monoclinic Na2Se5 (C2/m, no. 12), shear strain of +0.75% between the [001] and [010] directions by evGW0@r2SCAN -> computed E_g (direct) 1.848 eV, optical transition energy (median) 3.704 eV
β-Ge3N4 (P63/m, no. 176), shear strain of +3.6% between the [1-100] and [11-20] directions by DD-r2SCANH -> computed E_g (direct) 4.344 eV
triclinic ordered Ga0.375Al0.625N (P1, no. 1), P1 ordering, 50% unlike pairs by rev-vdW-DF2 -> computed E_g (direct) 3.319 eV
rhombohedral Sc3Ga2Al2N7 (R3m, no. 160), lattice parameters set to Sc3In2Al2N7 values by r2SCAN+D3(BJ)-ATM -> computed E_g (direct) 1.721 eV
α-Mg2V2O7 (P21/c), -2% uniaxial strain along [010] by HSE -> computed E_g (direct) 4.938 eV, energy relative to the unstrained structure 2.094 meV per atom, σ_uniaxial (tensile > 0) -2.864 GPa
monoclinic Zn2SO4 (P2/c, no. 13) by r²SCAN -> computed E_g (direct) 3.724 eV
trigonal GaS (P-3m1, no. 164) by r2SCAN+D3(BJ) -> computed E_g (direct) 2.073 eV [lab value: GaS (hexagonal, P63/mmc): smallest direct gap 3.05 eV]
Cd2Ge2As3P (C2) by HSE -> computed E_g (direct) 0.761 eV
rhombohedral MgLa2SiO6 (R-3, no. 148), (0001) biaxial strain, ε_∥ = -3.6%, ε_⊥ = 0 by HSE -> computed E_g (direct) 5.243 eV, energy relative to the unstrained structure 44.09 meV per atom, average in-plane stress (tensile positive) -18.85 GPa
monoclinic CdN3 (P21/c, no. 14) by HSE06+D3 -> computed E_g (direct) 2.405 eV
trigonal In5SbSe9 (P31m, no. 157) by HSE06+D3(BJ) -> computed E_g (direct) 1.624 eV
InAl3STe5 (Cm), on the lattice of InSb3STe5 by HSE -> computed E_g (direct) 1.634 eV
triclinic C4H5N3O2 (P1, no. 1) by PBEsol+D3(BJ) -> computed E_g (direct) 2.446 eV
triclinic C19Cr2Fe3O19Sb2 (P-1, no. 2) by HSE -> computed E_g (direct) 2.794 eV
K2NaYCl6 (R-3) by GLLB-SC -> computed E_g (direct) 9.205 eV
monoclinic HfTiPtS6 (Cm, no. 8), lattice parameters set to HfZrPtS6 values by HISS -> computed E_g (direct) 1.902 eV
monoclinic C30H10F6N2O4S2 (P21/c, no. 14) by r2SCAN+D3(BJ) -> computed E_g (direct) 0.890 eV
C12H6N2O2S2 (P21/c), at 2 GPa by rev-vdW-DF2 -> computed E_g (direct) 0.936 eV
orthorhombic NaH6PO6 (P212121, no. 19) by DFT-LDA -> computed E_g (direct) 5.174 eV
LaTaO4 (Pbca), +2.4% biaxial strain in the (001) plane by r2SCAN+SOC -> computed E_g (direct) 3.402 eV
monoclinic ordered AgCNTe0.75S0.25 (Pm, no. 6) by r²SCAN -> computed E_g (direct) 1.934 eV
Ti3Ni3Ge2Si (Imm2), on the lattice of Ti3Pt3Ge2Si by HSE -> computed E_g (direct) 0.934 eV
monoclinic Ba2LaTaO6 (P21/c, no. 14) by HSE -> computed E_g (direct) 5.193 eV
monoclinic ordered Ge0.25Si0.75O2 (P2/m, no. 10) by GGA-PBEsol -> computed E_g (direct) 3.838 eV
SbGa3Se4Te2 (Cm), +1.6% uniaxial strain along [100], other dimensions held by HSE -> computed E_g (direct) 1.830 eV
monoclinic C14H24Si2 (C2/m, no. 12), under 1.5 GPa pressure by r2SCAN+D3(BJ) -> computed E_g (direct) 4.786 eV
C18H12 (C2/c) by SOGGA11-X -> computed E_g (direct) 4.735 eV [lab value: optical gap 3.3 eV (20 K, transmission EELS)]
orthorhombic Pb2CdS2Se (Imm2, no. 44), shear strain of +1.5% between the [001] and [100] directions by GLLB-SC -> computed E_g (direct) 1.724 eV
As2Se3 (C2/m), -1% uniaxial strain along [010] by PBE0 -> computed E_g (direct) 1.643 eV [lab value: unstrained As2Se3 (phase not stated): smallest direct gap 2.0 eV (single crystal, 300 K, optical absorption)]
WS2, 2D form, strained +1% along both in-plane axes by HSE -> computed E_g (direct) 2.105 eV
monoclinic K4CuAgSbBi (Cm, no. 8) by ωB97X -> computed E_g (direct) 5.620 eV
CdAl4As2P2S (Pm), -0.75% biaxial strain in the (001) plane by HSE -> computed E_g (direct) 2.300 eV, energy relative to the unstrained structure 1.377 meV per atom, average in-plane stress (tensile positive) -1.272 GPa